Calculated properties

Cr2 Se4 Zn1 [Fd-3m], neutral Zn-site vacancy, 28-site supercell, all Δμ = 0 relative to the elemental phases; PET-OMat-S (machine-learned potential); ΔEf: 1.6 eV
Ca2 O6 Sn1 Ti1 [R3]; rigid-ion Morse (force field); cell volume per atom: 13 Å3/atom
Al1 O3 Y1 [P3m1], (11-20) face, 8.3 Å thick; MACE-MPA-0+D3(BJ) (machine-learned potential); γ_surf: 1.3 J m-2
Cl2 Cs1 O6 Rb1 [R3m], Se dopant on a Cl site (site 2 of 2), 1/6 substitution; PBE; total spin moment ms of the cell: 1 μB; highest spin magnetic moment among all atomic sites: 0.145 μB
Ag6AlBi [Pmm2], Mg substituting for Al, 1 in 4; PBE; a-axis length: 4.753 Å; b-axis lattice constant: 6.397 Å; cell parameter along the c axis: 5.091 Å; average bond length at the dopant site (12 nearest neighbors): 2.994 Å; atomic volume change ΔΩ/Ω0: 0.346 %
Ag1 Ba1 Bi1 [P63/mmc], (11-20) face, 4.9 Å thick; r2SCAN; ionisation energy: 3.7 eV
Pb2 S1 Se1 [R-3m], (11-20) face, 8.5 Å thick; HSE06@PBE; calculated smallest valence-to-conduction band gap at the same k-point: 1.761 eV [measured: bulk PbS0.5Se0.5 (alloy, Fm-3m): band gap 0.33 eV (300 K)]
Nowotny–Juza lithium zinc phosphide; PET-OMAD-S+D3(BJ) (machine-learned potential); cell volume per atom: 15 Å3/atom [measured: volume 16.08 Å³/atom (diffraction)]
C3 Hf1 Nb1 Ta1 [I4mm]; MACE-MPA-0 (machine-learned potential); bulk modulus K: 323 GPa
Cd1 Se1 Sn1 Te1 [R3m], neutral Sn on the Te site, 28-site supercell, all Δμ = 0 relative to the elemental phases; r2SCAN+SOC (remark: doubtful: it includes the strain energy of another functional's geometry); ΔEf: 1.5 eV
Ni2MgSn [Fm-3m], (110) surface, 10.8 Å film; PBE; vacuum work function: 4.3 eV
beta-InGaO3, (100) face, 12.7 Å thick; PET-OMat-S (machine-learned potential); γ_surf: 0.4 J m-2